Crystal & Space group & Case & lab value & Functional & Remark & Result \\
\hline
Ni$_2$CuAl$_2$(11-20) slab & R3m & 6.7-Å-thick slab & - & HSE06 & doubtful: it includes the strain energy of another functional's geometry & surface formation energy 1.6 J/m² \\
D022 TaPd$_3$ & - & Fe atom occupying a Pd lattice site (site 1 of 2), substitution level 1/27 & - & PBEsol & - & substitutional energy 1.1 eV \\
La$_2$Rh$_2$Pd(100) slab & P4/mbm & 7.4-Å-thick slab & - & SevenNet-l3i5 (machine-learned potential) & - & surface formation energy 0.9 J/m² \\
rock salt ScN & - & Re atom occupying a Sc lattice site, substitution level 1/16 & - & vdW-DF & - & total spin moment per cell 2 μ_B; largest local magnetic moment (spin contribution) 1.129 μ_B \\
NpAsS(100) slab & P4/nmm & 3.8-Å-thick slab & - & PBEsol & - & work function 4.4 eV \\
LaSn & - & (001) thin film, thickness ≈ 13 Å, Ba substituted for the outermost La & - & PBEsol & - & work function 2.6 eV \\
MnSbS2Cl & Pnma & - & - & r²SCAN+rVV10 & not the ground state & net magnetic moment μ 1.0 μB per atom \\
Cd$_2$ZnS$_2$Se & Cm & neutral S vacancy defect (next to 4 Cd), vs. pure elements, 24 atoms/cell & - & PBEsol & doubtful: it relaxed to a cell whose proportions differ from the given one's by over 8% & ΔE$_f$ 2.3 eV \\
CsRbPtBi$_2$ & Cmcm & - & - & PET-OMat-S (machine-learned potential) & - & E$_f$ -0.3 eV per atom \\
wurtzite GaP & P6$_3$mc & - & GaP (F-43m): volume 20.24 Å³/atom (diffraction) & PET-OMAD-S+D3(BJ) (machine-learned potential) & - & mean atomic volume 20 Å³/atom \\
K$_2$NbCl$_6$ & P4/mnc & I atom occupying a Cl lattice site (1-fold site), substitution level 1/24 & - & LDA & doubtful: it includes the strain energy of another functional's geometry & substitutional energy 1.0 eV \\
Ga$_2$SiO$_5$ & Cmcm & - & - & PBEsol & doubtful: two programs disagree under PBEsol & direction-averaged hole mass m$_h$ (harmonic mean) 1.473 mₑ \\
YAl & Pm-3m & (110) surface, 5.0 Å film & - & r²SCAN+rVV10 & - & surface formation energy 1.2 J/m² \\
SrRu$_2$GeP & I4mm & neutral interstitial Ge, periodic cell with 25 atoms & - & r²SCAN & - & mean density of states in a window of roughly ±0.4 eV centred on E$_F$ 0.330 states/eV per atom \\
4Hc-TaSe2 & P63mc & Si substituting for Se (site 2 of 4), 12.5% Si & - & MGGAC & - & mean density of states in a window of roughly ±0.4 eV centred on E$_F$ 0.594 states/eV per atom \\
AsNbO$_4$ & P2$_1$ & neutral As vacancy defect, periodic cell with 24 atoms & - & HISS & doubtful & calculated largest energy gap near the Fermi level 2.512 eV \\
MgIr$_2$In & P4/mmm & neutral Ir-on-In antisite, periodic cell with 32 atoms & - & r²SCAN & - & mean density of states in a window of roughly ±0.4 eV centred on E$_F$ 0.418 states/eV per atom \\
RuIrO4 & I41md & - & - & PBEsol+DMFT & - & maximum PM-phase persistent d-shell moment 0.350 μ_B; instantaneous d-shell moment (maximum over sites) 1.498 μ_B; quasiparticle mass enhancement 1.262 \\
U$_3$As$_4$ & I-43d & Hf atom occupying a U lattice site, substitution level 1/12 & - & PBEsol+D3(BJ) & doubtful: it includes the strain energy of another functional's geometry & substitutional energy -0.7 eV \\
MgPd$_5$Al$_4$(110) slab & P4/mmm & 6.4-Å-thick slab & - & rev-vdW-DF2 & - & work function 4.6 eV \\
In$_4$Al$_4$As$_5$Sb$_3$ & Cm & - & - & HSE06 & - & calculated largest energy gap near the Fermi level 0.713 eV; calculated highest occupied to lowest unoccupied eigenvalue gap 0.713 eV \\
Si$_7$Ge & Cm & - & - & PET-OMat-S (machine-learned potential) & - & mean atomic volume 21 Å³/atom \\
U$_2$Co$_2$In(100) slab & P4/mbm & 11.0-Å-thick slab & - & LDA & - & mean density of states in a window of roughly ±0.2 eV centred on E$_F$ 1.996 states/eV per atom; spin polarization ratio near the Fermi energy 25.55 %; largest local magnetic moment (spin contribution) 1.575 μ_B \\
CaYO$_2$Cl(010) slab & C2/m & 3.9-Å-thick slab & - & HSE06 & - & nearest-neighbor distance averaged over all atoms 2.259 Å; distance between the top and bottom atomic planes of the slab 2.227 Å; minimum distance between any two atoms 2.108 Å \\